{"formula": "HfZrO4", "sg": "Pmmn", "xc": "PBE", "lattice parameter a [Å]": 3.605, "lattice constant b [Å]": 3.606, "unit-cell parameter c [Å]": 10.51, "crystal density [g cm⁻³]": 8.113, "avg. NN distance r_NN [Å]": 2.072, "minimum first-shell distance around Hf [Å]": 2.067}
{"formula": "ordered Sn0.25Si0.75O2", "sg": "Immm", "xc": "PBEsol", "lattice parameter a [Å]": 5.661, "lattice constant b [Å]": 6.058, "unit-cell parameter c [Å]": 6.256, "crystal density [g cm⁻³]": 5.123, "avg. NN distance r_NN [Å]": 1.804, "minimum first-shell distance around Si [Å]": 1.761}
{"formula": "Cs3LuCl3Br3", "sg": "R3m", "case": "under 1 GPa pressure", "xc": "PBEsol", "lattice parameter a [Å]": 8.378, "unit-cell parameter c [Å]": 19.02, "crystal density [g cm⁻³]": 3.963, "avg. NN distance r_NN [Å]": 2.868}
{"formula": "V4Fe4Ga7", "sg": "I4/mmm", "xc": "PBE", "lattice parameter a [Å]": 12.96, "unit-cell parameter c [Å]": 4.944}
{"formula": "Sn3As5", "sg": "R3m", "case": "under 1 GPa pressure", "xc": "PBEsol", "lattice parameter a [Å]": 7.965, "unit-cell parameter c [Å]": 9.924, "crystal density [g cm⁻³]": 6.676, "avg. NN distance r_NN [Å]": 2.650, "mean distance between the tin site and the 6 closest atoms [Å]": 2.840}
{"formula": "dipotassium sodium aluminum hexafluoride (K2NaAlF6)", "sg": "Fm-3m", "case": "(111) in-plane biaxial strain of -1%", "xc": "PBEsol", "lattice parameter a [Å]": 8.088, "crystal density [g cm⁻³]": 3.041, "avg. NN distance r_NN [Å]": 2.064, "minimum first-shell distance around Na [Å]": 2.227, "longest center-to-vertex distance in the Na coordination polyhedron [Å]": 2.227, "strain along the (111) plane normal [%]": 0.760, "lab value": "unstrained K2NaAlF6 (Fm-3m): a = 8.116 Å (diffraction); unstrained K2NaAlF6 (elpasolite, Fm-3m): density 2.99 g/cm³ (given as specific gravity)"}
{"formula": "Li2ZrMoO6", "sg": "R3", "xc": "PBE", "lattice parameter a [Å]": 5.223, "unit-cell parameter c [Å]": 14.03, "crystal density [g cm⁻³]": 4.465, "avg. NN distance r_NN [Å]": 1.946, "minimum first-shell distance around Li [Å]": 2.011, "longest center-to-vertex distance in the Li coordination polyhedron [Å]": 2.169}
{"formula": "AlB3N3P", "sg": "Imm2", "xc": "rev-vdW-DF2", "lattice parameter a [Å]": 5.706, "lattice constant b [Å]": 6.450, "unit-cell parameter c [Å]": 4.972, "crystal density [g cm⁻³]": 2.403, "avg. NN distance r_NN [Å]": 1.553}
{"formula": "BaIrAgIn2", "sg": "I4mm", "case": "+0.5% uniaxial strain along [110]", "xc": "r2SCAN", "lattice parameter a [Å]": 4.623, "unit-cell parameter c [Å]": 11.90, "crystal density [g cm⁻³]": 8.713, "avg. NN distance r_NN [Å]": 2.866, "minimum first-shell distance around Ba [Å]": 3.497, "longest center-to-vertex distance in the Ba coordination polyhedron [Å]": 3.860}
{"formula": "CrVS4", "sg": "P2/m", "case": "(001) in-plane biaxial strain of +2%", "xc": "PBE+D3(BJ)", "lattice parameter a [Å]": 5.527, "lattice constant b [Å]": 3.262, "unit-cell parameter c [Å]": 5.451, "crystal density [g cm⁻³]": 3.906, "avg. NN distance r_NN [Å]": 2.332, "minimum first-shell distance around V [Å]": 2.331}
{"formula": "antiperovskite Fe3RhN", "sg": "Pm-3m", "xc": "PBE", "lattice parameter a [Å]": 3.847, "crystal density [g cm⁻³]": 8.293, "avg. NN distance r_NN [Å]": 2.083, "minimum first-shell distance around Fe [Å]": 1.924, "longest center-to-vertex distance in the Fe coordination polyhedron [Å]": 1.924}
{"formula": "HfSnS4", "sg": "C2/m", "case": "-1.2% uniaxial strain along [001]", "xc": "PBE+D3(BJ)", "lattice parameter a [Å]": 13.11, "lattice constant b [Å]": 3.633, "unit-cell parameter c [Å]": 6.282, "crystal density [g cm⁻³]": 5.316, "avg. NN distance r_NN [Å]": 2.550, "minimum first-shell distance around Hf [Å]": 2.538}
{"formula": "monoclinic zirconium oxide", "case": "under 12 GPa pressure", "xc": "PBEsol", "lattice parameter a [Å]": 4.964, "lattice constant b [Å]": 5.210, "unit-cell parameter c [Å]": 5.027, "crystal density [g cm⁻³]": 6.344, "avg. NN distance r_NN [Å]": 2.041, "minimum first-shell distance around O [Å]": 2.013, "lab value": "ZrO2 (P21/c): a = 5.147, b = 5.205, c = 5.319 Å (powder XRD, on the paper's own axes); ZrO2 (baddeleyite, P21/c) at ambient pressure: density 5.73 g/cm³ (single crystal, approximate, natural mineral)"}
{"formula": "Pb2AsI", "sg": "Amm2", "case": "under 2 GPa pressure", "xc": "rev-vdW-DF2", "lattice parameter a [Å]": 4.515, "lattice constant b [Å]": 4.436, "unit-cell parameter c [Å]": 12.34, "crystal density [g cm⁻³]": 8.284, "avg. NN distance r_NN [Å]": 2.934, "minimum first-shell distance around Pb [Å]": 2.687}
{"formula": "cubic double perovskite Ba2YBiO6", "xc": "PBEsol", "lattice parameter a [Å]": 8.566, "crystal density [g cm⁻³]": 7.064, "avg. NN distance r_NN [Å]": 2.289, "lab value": "a = 8.568 Å (ordered perovskite)"}
{"formula": "HfWO5", "sg": "Pm", "case": "(100) in-plane biaxial strain of +1.5%", "xc": "PBEsol", "lattice parameter a [Å]": 3.863, "lattice constant b [Å]": 3.849, "unit-cell parameter c [Å]": 6.643, "crystal density [g cm⁻³]": 7.553, "avg. NN distance r_NN [Å]": 1.903, "minimum first-shell distance around W [Å]": 1.791}
{"formula": "ordered Sr0.5Ca0.5AlO3", "sg": "P4/mmm", "case": "under 3 GPa pressure", "xc": "PBE", "lattice parameter a [Å]": 5.336, "unit-cell parameter c [Å]": 3.766, "crystal density [g cm⁻³]": 4.299, "avg. NN distance r_NN [Å]": 2.039, "minimum first-shell distance around Ca [Å]": 2.646, "longest center-to-vertex distance in the Ca coordination polyhedron [Å]": 2.668}
{"formula": "CrIrSi", "sg": "Pnma", "xc": "PBE", "lattice parameter a [Å]": 6.113, "lattice constant b [Å]": 3.869, "unit-cell parameter c [Å]": 7.110}
{"formula": "ordered ZnS0.75Se0.25", "sg": "Pm", "case": "-0.75% strain applied along the [001] axis", "xc": "r2SCAN", "lattice parameter a [Å]": 6.334, "lattice constant b [Å]": 3.862, "unit-cell parameter c [Å]": 6.624, "crystal density [g cm⁻³]": 4.474, "avg. NN distance r_NN [Å]": 2.343, "minimum first-shell distance around S [Å]": 2.317}
{"formula": "La2Ni5Cu5", "sg": "Amm2", "case": "(001) in-plane biaxial strain of -3%", "xc": "PBE", "lattice parameter a [Å]": 7.881, "lattice constant b [Å]": 4.931, "unit-cell parameter c [Å]": 9.031, "crystal density [g cm⁻³]": 8.413, "avg. NN distance r_NN [Å]": 2.517, "minimum first-shell distance around Ni [Å]": 2.438}
{"formula": "ordered Cd0.5Hg0.5S", "sg": "P3m1", "case": "-1% strain applied along the [0001] axis", "xc": "PBEsol", "lattice parameter a [Å]": 4.163, "unit-cell parameter c [Å]": 6.683, "crystal density [g cm⁻³]": 6.242, "avg. NN distance r_NN [Å]": 2.532, "minimum first-shell distance around Hg [Å]": 2.541, "longest center-to-vertex distance in the Hg coordination polyhedron [Å]": 2.550}
{"formula": "GeSi5C5Sn", "sg": "P3m1", "case": "(0001) in-plane biaxial strain of +1.2%", "xc": "rev-vdW-DF2", "lattice parameter a [Å]": 3.127, "unit-cell parameter c [Å]": 18.83, "crystal density [g cm⁻³]": 4.079, "avg. NN distance r_NN [Å]": 1.984, "minimum first-shell distance around Ge [Å]": 2.502, "longest center-to-vertex distance in the Ge coordination polyhedron [Å]": 2.502}
{"formula": "TaW6Mo", "sg": "P2/m", "case": "(001) in-plane biaxial strain of -1%", "xc": "PBEsol", "lattice parameter a [Å]": 2.715, "lattice constant b [Å]": 4.432, "unit-cell parameter c [Å]": 10.48, "crystal density [g cm⁻³]": 18.24, "avg. NN distance r_NN [Å]": 2.715, "minimum first-shell distance around Ta [Å]": 2.715}
{"formula": "Si2CGe", "sg": "P3m1", "case": "at 6 GPa", "xc": "PBEsol", "lattice parameter a [Å]": 3.322, "unit-cell parameter c [Å]": 5.924, "crystal density [g cm⁻³]": 4.129, "avg. NN distance r_NN [Å]": 2.003, "minimum first-shell distance around Ge [Å]": 2.260, "longest center-to-vertex distance in the Ge coordination polyhedron [Å]": 2.340}
{"formula": "corundum-type V2O3", "sg": "R-3c", "xc": "PBE", "lattice parameter a [Å]": 4.909, "unit-cell parameter c [Å]": 14.16, "crystal density [g cm⁻³]": 5.051, "avg. NN distance r_NN [Å]": 1.971, "minimum first-shell distance around O [Å]": 1.971, "longest center-to-vertex distance in the O coordination polyhedron [Å]": 2.047, "lab value": "a = 4.933, c = 13.94 Å (α-Al2O3 type), density 4.82 g/cm³ (rhombohedral)"}
{"formula": "MgZn2O3", "sg": "P3m1", "xc": "PBE", "lattice parameter a [Å]": 3.291, "unit-cell parameter c [Å]": 15.73, "crystal density [g cm⁻³]": 4.571, "avg. NN distance r_NN [Å]": 1.997}
{"formula": "WGeSi2O8", "sg": "C2/m", "case": "+1% uniaxial strain along [010]", "xc": "PBEsol", "lattice parameter a [Å]": 8.693, "lattice constant b [Å]": 5.875, "unit-cell parameter c [Å]": 4.346, "crystal density [g cm⁻³]": 6.596, "avg. NN distance r_NN [Å]": 1.826, "minimum first-shell distance around W [Å]": 1.961}
{"formula": "orthorhombic Ag3Sn", "case": "(001) in-plane biaxial strain of +1.2%", "xc": "PBEsol", "lattice parameter a [Å]": 4.826, "lattice constant b [Å]": 5.991, "unit-cell parameter c [Å]": 5.076, "crystal density [g cm⁻³]": 10.01, "avg. NN distance r_NN [Å]": 2.909, "minimum first-shell distance around Sn [Å]": 2.925, "lab value": "Ag3Sn (Pmmn): a = 4.78, b = 5.968, c = 5.184 Å (diffraction, on the paper's own axes); unstrained Ag3Sn (Pmmn): density 9.83 g/cm³ (aged filings)"}
{"formula": "Hf2ZrNb3N6", "sg": "P3m1", "xc": "LDA", "lattice parameter a [Å]": 3.132, "unit-cell parameter c [Å]": 15.26, "crystal density [g cm⁻³]": 10.39, "avg. NN distance r_NN [Å]": 2.200, "minimum first-shell distance around Hf [Å]": 2.199, "longest center-to-vertex distance in the Hf coordination polyhedron [Å]": 2.216}
{"formula": "FeCoNi", "sg": "P3m1", "xc": "PBEsol", "lattice parameter a [Å]": 2.460, "unit-cell parameter c [Å]": 6.099, "crystal density [g cm⁻³]": 9.012, "avg. NN distance r_NN [Å]": 2.460}
{"formula": "copper monoxide (CuO)", "sg": "P42/mmc", "case": "+1.2% strain applied along the [001] axis", "xc": "PBE", "lattice parameter a [Å]": 2.937, "unit-cell parameter c [Å]": 5.223, "crystal density [g cm⁻³]": 5.865, "avg. NN distance r_NN [Å]": 1.965, "minimum first-shell distance around O [Å]": 1.965, "longest center-to-vertex distance in the O coordination polyhedron [Å]": 1.965, "lab value": "unstrained CuO (tenorite, C2/c): density 6.4 g/cm³"}
{"formula": "ordered Mg0.5Cd0.5PbO2", "sg": "P4mm", "xc": "r2SCAN+rVV10", "lattice parameter a [Å]": 3.998, "unit-cell parameter c [Å]": 7.980, "crystal density [g cm⁻³]": 8.008, "avg. NN distance r_NN [Å]": 2.178}